Calculated properties

formula & space group & case & functional & remark & result & measured \\
\hline
NbCl2BrI & Immm & S substituting for Cl, 1 in 12 & evGW0@r²SCAN & - & calculated largest eigenvalue gap in the neighborhood of the Fermi level 1.865 eV; calculated HOMO-LUMO gap 1.865 eV & - \\
rhombohedral Ba$_{2}$LaO$_{6}$Ru & R$\bar{3}$ & - & HSE12 & not the ground state & calculated largest eigenvalue gap in the neighborhood of the Fermi level 2.839 eV; calculated HOMO-LUMO gap 2.839 eV; maximum site-projected spin moment 1.924 μ_B & Ba2LaO6Ru (P-1): ordered moment = 1.96 μB (powder, for Ru, neutron diffraction) \\
tetragonal H$_{6}$Mg$_{2}$Sr & P4/mmm & - & DFT-HSE06 & - & calculated largest eigenvalue gap in the neighborhood of the Fermi level 3.740 eV; calculated HOMO-LUMO gap 3.740 eV & - \\
MnAlF5 & Cmcm & - & r²SCANh & - & calculated largest eigenvalue gap in the neighborhood of the Fermi level 5.118 eV; calculated HOMO-LUMO gap 5.118 eV; maximum site-projected spin moment 4.393 μ_B & MnAlF5 (phase not stated): ordered moment = 4.05 μB (for Mn, 1.2 K) \\
KAgOsCl6 & P312 & - & optB86b-vdW & - & calculated largest eigenvalue gap in the neighborhood of the Fermi level 1.760 eV; calculated HOMO-LUMO gap 0.059 eV & - \\
orthorhombic GeS$_{2}$ & Fdd2 & boron on the germanium site (B$_{Ge}$) (site 1 of 2), 1 out of 12 & DFT-PBEsol & - & calculated largest eigenvalue gap in the neighborhood of the Fermi level 2.090 eV; calculated HOMO-LUMO gap 0.136 eV & undoped GeS2 (amorphous): optical gap = 3.15 eV \\
rhombohedral As$_{2}$Au$_{3}$KNa$_{2}$ & R$\bar{3}$m & - & DFT-HSE06 & - & calculated largest eigenvalue gap in the neighborhood of the Fermi level 0.575 eV; calculated HOMO-LUMO gap 0.575 eV & - \\
triclinic Bi$_{2}$S$_{3}$ & P$\bar{1}$ & neutral sulfur vacancy defect (Vac$_{S}$) (5-fold site), simulation box of 30 atoms & DD-r²SCANH & - & calculated largest eigenvalue gap in the neighborhood of the Fermi level 0.752 eV; calculated HOMO-LUMO gap 0.752 eV & undoped Bi2S3 (orthorhombic, Pnma): band gap = 1.3 eV \\
rhombohedral B$_{2}$O$_{6}$PtSr & R$\bar{3}$ & aluminum on the boron site (Al$_{B}$), 1 out of 8 & DFT-HSE06 & - & calculated largest eigenvalue gap in the neighborhood of the Fermi level 3.703 eV; calculated HOMO-LUMO gap 3.703 eV & - \\
Al7P5As2 & R3m & Ge substituting for As (site 1 of 2), 1 in 8 & r²SCAN+D3(BJ) & doubtful: the moment doesn't fit the electron count, so bands are partly filled on this k-mesh & calculated largest eigenvalue gap in the neighborhood of the Fermi level 0.841 eV; calculated HOMO-LUMO gap 0.000 eV & - \\
rhombohedral MnNa$_{2}$O$_{6}$Te & R3 & - & DFT-HSE06 & - & calculated largest eigenvalue gap in the neighborhood of the Fermi level 4.003 eV; calculated HOMO-LUMO gap 4.003 eV; maximum site-projected spin moment 2.774 μ_B & - \\
Ba5Bi2O2 & C2/m & Se substituting for Bi, 1 in 8 & HSE12s & - & calculated largest eigenvalue gap in the neighborhood of the Fermi level 0.902 eV; calculated HOMO-LUMO gap 0.184 eV; net spin magnetic moment per cell 1 μ_B; maximum site-projected spin moment 0.032 μ_B & - \\
rhombohedral Ga$_{3}$InS$_{4}$ & R3m & - & DD-RSH-CAM & - & calculated largest eigenvalue gap in the neighborhood of the Fermi level 2.540 eV; calculated HOMO-LUMO gap 2.540 eV & - \\
rhombohedral CuF$_{6}$Rh & R$\bar{3}$ & neutral antisite rhodium on the copper sublattice (Rh$_{Cu}$), simulation box of 32 atoms & M06-SX & - & calculated largest eigenvalue gap in the neighborhood of the Fermi level 2.588 eV; calculated HOMO-LUMO gap 1.420 eV; net spin magnetic moment per cell 6 μ_B; maximum site-projected spin moment 1.184 μ_B & - \\
Bi$_{2}$Sb$_{2}$Se$_{3}$Te$_{3}$ & - & two-dimensional crystal & DFT-HSE06 & - & calculated largest eigenvalue gap in the neighborhood of the Fermi level 0.864 eV; calculated HOMO-LUMO gap 0.864 eV & - \\
tetragonal CdHg$_{2}$MgS$_{4}$ & I$\bar{4}$2m & - & DFT-HSE06 & - & calculated largest eigenvalue gap in the neighborhood of the Fermi level 1.749 eV; calculated HOMO-LUMO gap 1.749 eV & - \\